First-principles data

| compound | symmetry | system | expt. | method | remark | result |
|---|---|---|---|---|---|---|
| SnRbCsCl6 | F-43m | - | - | SevenNet-l3i5 (machine-learned potential) | - | isotropic aggregate V_P 2.229 km/s; isotropic aggregate V_S 1.195 km/s; Debye characteristic temperature from elastic data 123.9 K |
| Al9Pt2Ca | P6/mmm | (0001) plane strained biaxially by +2% | - | RPBE | - | N(E) within ~0.4 eV of E_F 0.373 states/eV per atom; strain energy 9.301 meV/atom; mean in-plane stress (negative in compression) 3.569 GPa |
| Ti3SiC4 | P-43m | - | - | PET-OMat-S (machine-learned potential) | - | G_H 45.42 GPa; aggregate Young's modulus Y (VRH) 124.7 GPa; elastic constant C11 205.6 GPa; elastic constant C12 141.2 GPa; elastic constant C44 57.17 GPa |
| ordered Sn0.25Si0.25Ge0.5 | R3m | under uniaxial strain of -2.4% in the [0001] direction | - | PET-MAD-S 1.6 (machine-learned potential) | - | strain energy 4.879 meV/atom; tension-positive uniaxial stress -2.645 GPa |
| tetragonal tungsten trioxide | P4/ncc | - | WO3 (P21/c): electron mass 0.9 m_e (298 K, approximate value) | PBEsol | doubtful | electron band mass 0.26 m_0 |
| ordered Ge0.5Si2.5N4 | Pm | shear strain of +2.25% between the [010] and [001] directions | - | PBEsol | - | directionally averaged hole effective mass (harmonic mean) 1.066 m_0; strain energy 1.525 meV/atom; shear stress 2.000 GPa |
| Li2GeMoO6 | R-3 | shear strain of +4.5% between the [11-20] and [1-100] directions | - | WC | - | calculated lowest direct bandgap 2.490 eV |
| Lu3InN4 | C2/c | - | - | PBEsol | doubtful | electron band mass 0.29 m_0 |
| AlF3 (aluminum fluoride) | Pm-3m | - | - | PBE | doubtful | directionally averaged hole effective mass (harmonic mean) 2.330 m_0 |
| TaSiC2 | P3m1 | - | - | LDA | - | N(E) within ~0.2 eV of E_F 0.227 states/eV per atom |
| Na2GeO3 (sodium germanate) | Cmc2_1 | in the unit cell of Na2SiO3 | - | PBEsol | - | average nearest-neighbour interatomic distance 1.892 angstrom; avg. NN distance at the Ge site (4 neighbors) 1.763 angstrom |
| BiSr3NaO6 | R-3c | - | - | PBE0@PBE | - | calculated lowest direct bandgap 4.185 eV |
| RuPd | P4/mmm | in the unit cell of NiRu | - | r2SCAN | - | N(E) within ~0.2 eV of E_F 1.140 states/eV per atom; average v_F 5.308 10⁵ m/s |
| Tl3BrI2 | P4/mmm | - | - | PBEsol | - | wavenumber of the lowest-lying optical phonon at the Brillouin zone centre (negative if imaginary) 16.40 cm⁻¹; average ε_∞ 7.424 |
| Sn3SSe2 | Cmcm | - | - | PBE0 | doubtful: it includes the strain energy of another functional's geometry | energy relative to the ordered I4/mmm structure -1.052 meV/atom |
| SnHfSe3Te | Cm | (100) plane strained biaxially by +3%, remaining dimensions unchanged | - | PBE+D3(BJ) | doubtful | strain energy 15.33 meV/atom |
| antimonselite (antimony selenide) | - | (100) plane strained biaxially by -2.25% | unstrained Sb2Se3 (Pnma): volume 27.09 Å³/atom (diffraction) | MACE-MPA-0+D3(BJ) (machine-learned potential) | - | volume per atom 26.9 Å^3/atom |
| InSb (indium antimonide) | - | - | band gap 0.16 eV | PBE0 | - | calculated electronic band gap 0.84 eV |
| NbNiAl2 | I-4m2 | - | - | PBEsol | without LO-TO splitting | top zone-centre optical mode 372 cm⁻¹ |
| Mn3Pr2Ge | Ama2 | - | - | PBE | - | length of lattice vector a 8.908 angstrom; b lattice parameter 9.568 angstrom; c-axis lattice parameter 5.461 angstrom |
| ZrAl2BaO6 | R32 | - | - | r2SCAN | doubtful: it includes the strain energy of another functional's geometry | formation energy from the elements -3.20 eV/atom |
| CdMnSe2 | Pm | +1% biaxial strain in the (100) plane | - | LDA | - | magnetization M 0.00 μ_B/atom |
| Nd2O2Te (neodymium oxytelluride) | P-3m1 | - | - | PBE | - | magnetization M 1.20 μ_B/atom |
| rock-salt yttrium arsenide | Fm-3m | - | volume 24.21 Å³/atom (diffraction) | PET-OMat-S (machine-learned potential) | - | volume per atom 24.8 Å^3/atom |